First-principles data

Within HSE06 hybrid DFT, Cs2NaFeCl6 double perovskite (+2.25% shear strain between [001] and [110]) (remark: without LO-TO splitting) is found to have a highest phonon wavenumber at q = 0 (without LO–TO splitting) of 286 cm^-1. As measured, unstrained Cs2NaFeCl6 (Fm-3m) has a highest zone-centre phonon of 299.7 cm⁻¹ (single crystal, 110 K, polarised Raman scattering).
Within rVV10, PtTe2 (P-3m1) (remark: without LO-TO splitting) is found to have a highest phonon wavenumber at q = 0 (without LO–TO splitting) of 155 cm^-1.
monoclinic KSbO2 (C2/c) was studied in GGA-PBEsol (remark: without LO-TO splitting), where its highest phonon wavenumber at q = 0 (without LO–TO splitting) equals 585 cm^-1.
tetragonal LaTi2AlC (P4/mmm) was studied in r2SCAN meta-GGA (remark: doubtful: the cells may be in different spin or electronic states, so their differences needn't come from the stated change), where its DOS within ~0.2 eV of EF equals 0.965 states/eV per atom.
γ-InSe (R3m) (at 1.5 GPa) was studied in HSE06+D3(BJ), where its cell volume per atom equals 27.0 Å3/atom.
CuAlBr4 (I-4) was studied in GGA-PBEsol, where its GH equals 7.02 GPa, its polycrystalline Young's modulus (Hill) equals 16.72 GPa, its c11 equals 14.69 GPa, its c12 equals 1.50 GPa and its c13 equals 8.97 GPa.
Within DFT-LDA, L12 Ni3Pd (Pm-3m) (remark: without LO-TO splitting) is found to have a highest phonon wavenumber at q = 0 (without LO–TO splitting) of 286 cm^-1.
Within optPBE-vdW, MnPd2Pb (Fm-3m) is found to have a net magnetization of 1.10 μB per atom.
tetragonal BaNb2O6 (P4/mmm) was studied in TM (remark: doubtful), where its CBM effective mass equals 0.42 m_0.
Within r2SCAN meta-GGA, Ba2TiPdO6 (Fm-3m) is found to have a formation energy per atom of -2.54 eV/atom.
rhombohedral Zr2PdAl3 (R-3m) (+3% uniaxial strain along [1-100], other dimensions held) was studied in r2SCAN meta-GGA (remark: without LO-TO splitting), where its highest phonon wavenumber at q = 0 (without LO–TO splitting) equals 428 cm^-1.
CaC2-type BaO2 was studied in WC, where its cell volume per atom equals 16.2 Å3/atom. Experimentally, BaO2 (I4/mmm) has a volume of 16.33 Å³/atom (diffraction).
Within r2SCAN+SOC, tetragonal Ca6Mg2CuAg3 (I4mm) is found to have a DOS within ~0.4 eV of EF of 0.690 states/eV per atom and an alloy formation enthalpy from the P4/mmm parent compounds Ca3MgAg2 and Ca3MgCu2 of 4.130 meV/atom.
rhombohedral NiWF6 (R-3) was studied in r2SCAN meta-GGA, where its cell volume per atom equals 12.7 Å3/atom.
Within DFT-LDA, L12 Ni3Ge (remark: without LO-TO splitting) is found to have a highest phonon wavenumber at q = 0 (without LO–TO splitting) of 307 cm^-1.
LaTi2GaC (P4/mmm) was studied in GGA-PBEsol, where its lowest ω_opt(Γ) (< 0 if imaginary) equals -127.2 cm^-1.